ordered CuIn0.5Al0.5Se2 (I-4); HSE06; calculated band gap: 1.5 eV
Mg(NO3)2 (Pa-3); HSE06; calculated band gap: 6.0 eV
thortveitite-type zinc pyrovanadate; HSE06; calculated band gap: 3.6 eV
Ag16Cu8RuP7Se32 (P1); HSE06; calculated band gap: 0.7 eV
Pb16Zr15WO48 (P1); r2SCAN; calculated band gap: 0.6 eV
In4GeS4 (Pa-3); HSE06; calculated band gap: 2.0 eV
In2SnO5 (Cmcm); HSE06; calculated band gap: 2.9 eV
MnP-type PdSi (Pnma); LDA; calculated band gap: 0.0 eV; vs lab value: band gap 0 eV (B31, a metal, no gap)
Hf3SnN (Cmcm); HSE06; calculated band gap: 0.0 eV
Bi2Pt2O7 (Fd-3m); an optimally tuned hybrid with spin-orbit coupling; calculated band gap: 1.6 eV
Zr3C2 (C2/m), nonmagnetic calculation; r2SCAN; calculated band gap: 0.0 eV
CrOF (Pmmn); HSE06; calculated band gap: 4.1 eV
Ag16Cu8AuO4(PO4)7 (P1); HSE06; calculated band gap: 0.5 eV
Nd3BiO6 (R-3); HSE06 (remark: 4f levels left out); calculated band gap: 3.8 eV
ScInS3 (I41md), start: r²SCAN; GW (G0W0 from r2SCAN); calculated band gap: 2.3 eV
Ga4TiO8 (C2/m); HSE06; calculated band gap: 4.3 eV
MgHfO3 (R3c); HSE06; calculated band gap: 6.9 eV
Nb2W3Mo2 (R-3m); r2SCAN; calculated band gap: 0.0 eV
Er2Mn2O7 (Fd-3m); r2SCAN (remark: 4f levels left out); calculated band gap: 1.9 eV
AgZn2GaS4 (I-4); r2SCAN; calculated band gap: 1.8 eV
Cs2BaP2O7 (P21/c); r2SCAN+rVV10; calculated band gap: 5.5 eV
α-silver antimony sulfide (Cc), nonmagnetic calculation; r2SCAN; calculated band gap: 1.0 eV; vs lab value: AgSbS2 (miargyrite, monoclinic, Cc): band gap 1.72 eV (powder, diffuse reflectance spectroscopy)
RaTiO3 (R3m); HSE06; calculated band gap: 4.5 eV
ordered HgTe0.875Se0.125 (F-43m); r2SCAN+rVV10; calculated band gap: 0.0 eV